- rhombohedral rubidium metaborate (R-3c, #167): r2SCAN+D4 V/N 16 Å3/atom; vs measured: volume 16.12 Å³/atom (293 K, diffraction)
- tetragonal Hf2Au (I4/mmm, #139): r²SCAN enthalpy of formation -0.5 eV/atom
- C14 HfMn2 (P6_3/mmc, #194): GGA-PBEsol net magnetization 0.0 μB/atom
- Ta4AlC3 (P63/mmc): BLYP V/N 13 Å3/atom; vs measured: volume 12.64 Å³/atom (293 K, diffraction)
- orthorhombic CsGdZnTe3 (Cmcm, #63): HSEsol calculated band gap 2.0 eV; vs measured: band gap 2.12 eV (orthorhombic, approximate)
- AlB2-type TiB2 (P6/mmm): r2SCAN+rVV10 enthalpy of formation -1.1 eV/atom; vs measured: formation enthalpy -328.5 kJ/mol (298 K, solute-solvent drop calorimetry)
- cementite (Fe3C) (Pnma): r2SCAN0 length of lattice vector a 5.252 Å, lattice constant b 6.599 Å, unit-cell parameter c 4.862 Å; vs measured: a = 5.092, b = 6.741, c = 4.527 Å (diffraction, on the paper's own axes)
- coulsonite (FeV2O4): revPBE V/N 11 Å3/atom; vs measured: volume 10.79 Å³/atom (diffraction)